Computed values

| formula | symmetry | system | method | remark | result | experiment |
|---|---|---|---|---|---|---|
| Ba₂SeH₂ | P3̄m1 | (101̄1) face, 17.3 Å slab | r2SCAN | - | EA 0.53 eV | - |
| coesite (silica) | - | point defect Li_Si (site 1 of 2), 1 of 8 replaced | DD-r²SCANH | doubtful | calculated widest gap in the density of states around E_F 4.279 eV | undoped SiO2 (phase not stated): band gap = 9.2 eV |
| Ta₆NbN₇ | Pm | point defect W_Ta (site 2 of 3), 1 of 12 replaced | r²SCAN+rVV10+SOC | doubtful: it includes the strain energy of another functional's geometry | energy of substitution 2.03 eV | - |
| Li₂HgSiSe₄ | I4̄2m | (100) face, 5.7 Å slab | HSE12 | - | valence band maximum below the vacuum level 6.10 eV | - |
| Ti₃Ru₂Cu | P4/mmm | - | PBEsol | - | lowest zone-center optical phonon frequency (negative if imaginary) 104.1 cm^-1 | - |
| CaMgF₄ | C2/c | (001) face, 7.8 Å slab | HSE06 | - | calculated energy gap 7.96 eV | - |
| V | Pm-3n | (001) surface, 11.2 Å film | PBEsol+DMFT | - | calculated energy gap 0.00 eV | bulk V (Im-3m): band gap = 0 eV (a metal, no gap) |
| La3Y2Au3 | Immm | - | PBEsol | without LO-TO splitting | ω_max(Γ) 172 cm^-1 | - |
| Au2Sn | I4/mmm | - | r2SCAN | - | lattice parameter along the a axis 3.795 Å; c-axis length 8.372 Å; volumetric mass density 14.12 g/cm³; mean NN distance 2.783 Å; shortest interatomic contact 2.783 Å | - |
| MnPtF6 | R-3 | - | PBEsol+DMFT | not the ground state | calculated energy gap 2.66 eV | - |
| Sr₂TaO₄ | I4/mmm | point defect Taᵢ[0], supercell size: 35 atoms, reference: pure elements | r2SCAN | doubtful: it includes the strain energy of another functional's geometry | E_form 6.80 eV | - |
| Sc₄AuAg₂In | R3̄m | - | r²SCAN+SOC | - | DOS near E_F (about ±0.4 eV) 0.737 states/eV per atom | - |